DFT results

At the HSE06 level, Cu3PO4 in P-3m1 shows a theoretical VBM–CBM gap of 1.97 eV.
At the r2SCAN level, thortveitite-type Sc2Ge2O7 in C2/m shows a volume per atom of 12.5 Å³ per atom.
According to r2SCAN, C15 LaRu2 in Fd-3m (remark: the magnetic order is undecided) has a net magnetic moment μ of 0.00 μ_B/atom.
At the r2SCAN level, Sc2TeSe2 in Immm shows a bulk modulus B of 47 GPa.
According to r²SCAN+DMFT at 600 K with U = 6.2 eV and a fixed double counting, paramagnetic, full-Heusler FeCo2Si (u: 6.2, double counting: fixed, bands: r2scan, kelvin: 600) has an E_g (DMFT, paramagnetic) of 0.0 eV, a maximum persistent local moment μ_loc (one Cartesian component, paramagnetic DMFT) of 2.47 Bohr magnetons and a largest DMFT instantaneous on-site magnetic moment (z component) of 2.70 Bohr magnetons.
At the r²SCAN+rVV10 level, AlS in R3m shows a volume per atom of 21.8 Å³ per atom.
Experiment gives Al2La2SrO7 (I4/mmm) a shear modulus of 100 GPa (polycrystal, 88.1% dense, ultrasonic). At the r²SCAN+rVV10 level, Al2La2SrO7 in Cmmm shows a G of 109 GPa and a Young's modulus of 274 GPa.
According to r2SCAN, FeBi2O6 in C2 has a volume per atom of 13.0 Å³ per atom.
At the r2SCAN level, CoAl6 in Cmcm shows a volume per atom of 14.7 Å³ per atom.
According to derived from r²SCAN and from AFQMC on cohesion (with the RPA's size correction), rocksalt YN has a volume-normalised AFQMC cohesive energy of 0.4434 eV/Å³.
According to r2SCAN, gugiaite (BeCa2Si2O7) has a highest longitudinal piezoelectric stress constant of 0.43 C m⁻², a maximum longitudinal piezoelectric coefficient d_33 of 4.1 pC/N, a maximum piezoelectric voltage constant g_33 of 53.7 mV m/N, a maximum shear-mode piezoelectric charge coefficient of 10.0 pC/N, a hydrostatic piezoelectric strain constant of 0.0 pC/N and a highest piezoelectric coupling k² for thickness-longitudinal vibration of 1.2 %.
According to HSE06, magnesite (MgCO3) has a theoretical E_g (direct) of 7.69 eV.
According to r2SCAN, the (001) surface of Sr3RuO6 in P21/c has a surface energy σ of 0.83 J m⁻².
According to r2SCAN, the (112) face of CdAsP in I212121 has a surface energy σ of 0.56 J m⁻².
According to r2SCAN, Rh5CaAs3 in Cmcm has a bulk modulus B of 156 GPa.
At the r2SCAN level, Y2CaSe2S2 in P2/m shows a ρ of 3.85 g/cc, an E_hull (compound itself excluded from the hull) of 29 meV/atom and an atomization energy per atom of 5.35 eV per atom.
According to PBEsol, Cr2Nb2C3 in P4/mmm has a G of 164 GPa and a Young's modulus of 393 GPa.
According to r²SCAN+rVV10, GaNa2H5 in C2/c (remark: the crystal is unstable) has an energy cost of H2 loss of -0.75 eV per molecule.
At the r²SCAN+U level, VAl2O5 in Pnnm shows a ρ of 3.33 g/cc and an E_hull (compound itself excluded from the hull) of 98 meV/atom.
At the r²SCAN+rVV10 level, ZrOTe in P4/nmm shows a net magnetic moment μ of 0.00 μ_B/atom.
According to r2SCAN, Nb5TiC4 in C2/m has a heat of formation of -0.66 eV per atom.
At the r2SCAN level, the (001) face of InLa4 in I4/m shows a work function φ of 2.86 eV.
Experimentally, Zr5Si3 (P63/mcm) has a Young's modulus of 220 GPa. At the r2SCAN level, D88 Zr5Si3 shows a G of 88 GPa and a Young's modulus of 217 GPa.
At the r²SCAN+rVV10 level, zincblende CuCl shows a net magnetic moment μ of 0.00 μ_B/atom.
At the r2SCAN level, Mn4PrRbP4 in P4/mmm shows a heat of formation of -0.85 eV per atom.
At the r2SCAN level, CoFe8 in I4/mmm shows a volume per atom of 11.7 Å³ per atom.
At the r2SCAN level, SmHO in P4/nmm shows a G of 65 GPa and a Young's modulus of 166 GPa.
According to r2SCAN, the (11-20) surface of Hf5CuSn3 in P63/mcm has a work function φ of 4.28 eV.
At the r2SCAN level, TiNb5C6 in C2/m shows a net magnetic moment μ of 0.00 μ_B/atom.
According to r2SCAN, Cs3AgF6 in I4/mmm has a G of 10 GPa and a Young's modulus of 28 GPa.
Experiment gives AlCoMn2 (F-43m) a saturation moment per atom of 0.5 μB (inverse Heusler). According to r2SCAN, AlCoMn2 in F-43m has a maximum on-site magnetic moment of 3.37 Bohr magnetons, a spontaneous magnetization of 0.46 T, a modulus of the electron spin polarization P(E_F) of 71 % and an energy change from FM to the most stable non-FM ordering of -109 meV per magnetic atom.
At the r2SCAN level, the (010) face of GaCdCuS3 in Cm shows an ionization energy of 5.36 eV.